CsNaCdO2 in C2/m / r2SCAN / V/N 18.9 A^3/atom
rock-salt tantalum carbide, +1.6% biaxial strain parallel to (110) / r2SCAN+SOC / V/N 11.3 A^3/atom [observed: unstrained TaC (Fm-3m): volume = 11.04 Å³/atom (diffraction)]
Ga8Sb3As5 in I-4m2 / PBEsol / V/N 24.8 A^3/atom
rock-salt zirconium nitride in Fm-3m, +1.2% [001] uniaxial strain / r2SCAN / V/N 12.1 A^3/atom [observed: unstrained ZrN (Fm-3m): volume = 11.99 Å³/atom (diffraction)]
HgInPTe in R3m, +3% biaxial strain parallel to (10-10) / HSE06 / V/N 31.1 A^3/atom
Ta2GaC in R3m / TM / V/N 14.0 A^3/atom
CdSnAsSb in I212121 / PBEsol / V/N 31.1 A^3/atom
CoBi2O6 in P-31m, +0.8% [0001] uniaxial strain / r2SCAN / V/N 12.6 A^3/atom
Y6In2GaP3 in C2/m / N12 / V/N 24.3 A^3/atom
TaWPd2 in P4mm / rev-vdW-DF2 / V/N 15.9 A^3/atom
Ca2Ge in Fm-3m, -0.75% biaxial strain in the (001) plane / r2SCAN / V/N 30.5 A^3/atom [observed: unstrained Ca2Ge (P63mc): volume = 31.39 Å³/atom (diffraction)]
NaMgBN2 in I-4m2 / PET-OMAD-S (machine-learned potential) / V/N 14.8 A^3/atom
HfVB4 in Pmmm, (1,1) superlattice / r2SCAN / V/N 8.9 A^3/atom
Li2HgSe in Fm-3m / PET-MAD-S 1.6 (machine-learned potential) / V/N 19.4 A^3/atom
SrLaAg2Ga2 in P-3m1, +1.2% uniaxial strain along [11-20] / r2SCAN+D3(BJ)-ATM / V/N 24.7 A^3/atom
Cs2PdS2 in Immm / mBEEF / V/N 30.4 A^3/atom